ZnPt2Te2 [R-3m]
functional: r2SCAN+D4
formation energy: -0.19 eV per atom

SrPbSe2 [R-3m]
functional: HSE06
theoretical direct gap Eg^dir: 2.11 eV
theoretical Eg (with SOC): 1.64 eV

CsYO2 [P63/mmc]
functional: r2SCAN+rVV10
crystallographic density Dx: 5.79 g/cm3
energy relative to competing phases: -61 meV per atom
cohesive energy: 5.68 eV per atom

perovskite NaMgH3
functional: r2SCAN
average volume per atom: 11.4 Å^3/atom
measured: volume 11.39 Å³/atom (diffraction)

Ca7LaPt2 [C2/m]
functional: r2SCAN
B0: 21 GPa

CdSb-type ZnAs, temperature: 300
functional: PBEsol
PBEsol phonon thermal conductivity in the c direction at room temperature from the Boltzmann transport equation: 3.19 W/(m·K)
measured: thermal conductivity 2 W/(m K) (295 K, total conductivity measured at 2-400 K)

VW6O12 [R-3]
functional: r2SCAN
B0: 124 GPa

Y2Au6Cd [Immm], (310) surface
functional: r2SCAN
surface energy σ: 0.85 J/m²

Be2Si2C3 [P42/nmc]
functional: r2SCAN
G: 201 GPa
Young's modulus: 457 GPa

PbIn8O8 (111) surface [Fm-3m]
functional: PBEsol
work function φ: 4.17 eV

AgAl4Sb3Te2 [I-4m2]
functional: DD-r2SCANH with spin-orbit coupling
theoretical Eg: 1.52 eV

Sm2Hg2W3O12(SO4) [P1]
functional: HSE06
remark: 4f levels left out
theoretical direct gap Eg^dir: 4.27 eV
theoretical Eg (with SOC): 3.90 eV

Cu2TiTa3O11 [Cc], temperature: 300
functional: Boltzmann equation in r2SCAN+U
r2SCAN+U average phonon linewidth-to-frequency ratio at room temperature: 3.0 %
κC/(κP + κC) at room temperature (r2SCAN+U phonon BTE): 33.15 %

RuSb2Te (110) surface [P2_1/c]
functional: r2SCAN
remark: may be polar
surface energy σ: 0.96 J/m²

K3InSb2 [Ibam], temperature: 300
functional: HSE06
κph at room temperature along the most thermally conductive direction, from the BTE at the HSE06 level: 0.58 W/(m·K)
direction-averaged LTC in the isotopically pure limit at room temperature (phonon BTE at the HSE06 level): 0.51 W/(m·K)
relative contribution of four-phonon processes to the scattering of heat-carrying modes at room temperature, from the Boltzmann transport equation with HSE06: 20.5 %
phonon mean-free-path at a normalised accumulated thermal conductivity of 0.5 at room temperature (Peierls–Boltzmann equation, HSE06): 6.7 nm
HSE06 lattice thermal conductivity in the a direction at room temperature from the phonon BTE: 0.42 W/(m·K)
lattice thermal conductivity κb at room temperature from HSE06 BTE calculations: 0.58 W/(m·K)

YPd3S4 [Pm-3n]
functional: r2SCAN
magnetic moment: 0.00 Bohr magnetons per atom

Na2MgTe2 [Ibam]
functional: r2SCAN+rVV10
B0: 22 GPa

Be5Al6O14 [P2_1]
functional: a fit to the RPA's screening (on r2SCAN's bands)
inverse screening length μ: 1.50 Å⁻¹

K3Pb5ThF17 [P1], element: F
functional: r2SCAN, harmonic
RMS displacement of F along one axis at 298 K (r2SCAN): 0.146 angstrom

PdAu3Be4 [R3]
functional: r2SCAN
logarithmic average phonon frequency ω_log in r2SCAN: 19.0 meV
defect-free London length λL with the r2SCAN functional: 42 nm
intrinsic coherence length ξ0 from r²SCAN: 218 nm
superconducting gap variation over the Fermi surface (r2SCAN): 45 %
r2SCAN product λ⟨ω²⟩ of EPC constant and mean square phonon frequency: 500 meV²

PtS2 (100) surface [Fd-3m]
functional: r2SCAN
surface energy σ: 0.92 J/m²

Ca2(O2)F2 [C2/m]
functional: r2SCAN+rVV10
formation energy: -3.25 eV per atom

MgTaNb2O3 (111) surface [P4/mmm]
functional: r2SCAN
surface energy σ: 0.04 J/m²

BaPt3Si [P4mm]
functional: r2SCAN
ρ(300 K) for 8 nm × 8 nm wire from r2SCAN: 42.6 micro-ohm cm